Computed values

Cs2PbCl2Br2 (100) surface in #139, 14.0 Å film | LDA | ionization potential (IP): 5.44 eV
BaHfN2 in #129, Si_N (6-fold site), 1 in 16 | HSE06 | calculated largest E_g near the Fermi energy: 0.648 eV | calculated ε(lowest unoccupied) − ε(highest occupied): 0.000 eV | total magnetization of the cell: 1 Bohr magnetons | maximum site-projected spin moment: 0.344 Bohr magnetons; vs lab value: undoped BaHfN2 (P4/nmm): band gap 2.17 eV (polycrystal, optical absorption edge)
CoNi2InSb in #187 | HSE06 | electronic density of states near the Fermi level (within about 0.2 eV): 0.599 states/eV per atom
DyRh2Si2 in I4/mmm | r2SCAN | net spin moment: 0.96 μB/atom
MgLaSn in #194, neutral Sn_Mg, 36-atom cell | PBEsol | average outward breathing displacement of the defect's nearest neighbours: 0.085 angstrom | largest displacement magnitude among host-lattice atoms: 0.352 angstrom
Yb3Cu4Si4 in #12, Bi_Si (6-fold site), 1 in 12 | r2SCAN (remark: doubtful: two programs disagree under PBEsol) | energy of substitution: 0.37 eV
ordered W0.25Mo0.75Se1.5Te0.5 in #44, neutral W_Se (site 1 of 3), 24-atom cell, from the pure elements | r2SCAN+rVV10 | E_f: 6.07 eV
MgIn2Ga2 (100) surface in #127, 7.2 Å film | HSE06 (remark: doubtful: it includes the strain energy of another functional's geometry) | surface energy: 0.58 J/m²
Ti2Se3 (11-20) surface in #167, 12.5 Å film | r2SCAN+D3(BJ)-ATM | electronic density of states near the Fermi level (within about 0.2 eV): 0.633 states/eV per atom
Sc2RuAgC in #123, B_C, 1 in 6 | r2SCAN | electronic density of states near the Fermi level (within about 0.4 eV): 0.527 states/eV per atom
In2AlNAs2 (100) surface in #119, 4.0 Å film | r2SCAN+D3(BJ) | ionization potential (IP): 4.88 eV
monoclinic Cu2GeS3 | r2SCAN+D3(BJ)-ATM | formation energy: -0.47 eV/atom; vs lab value: formation enthalpy -226 kJ/mol (298 K, EMF)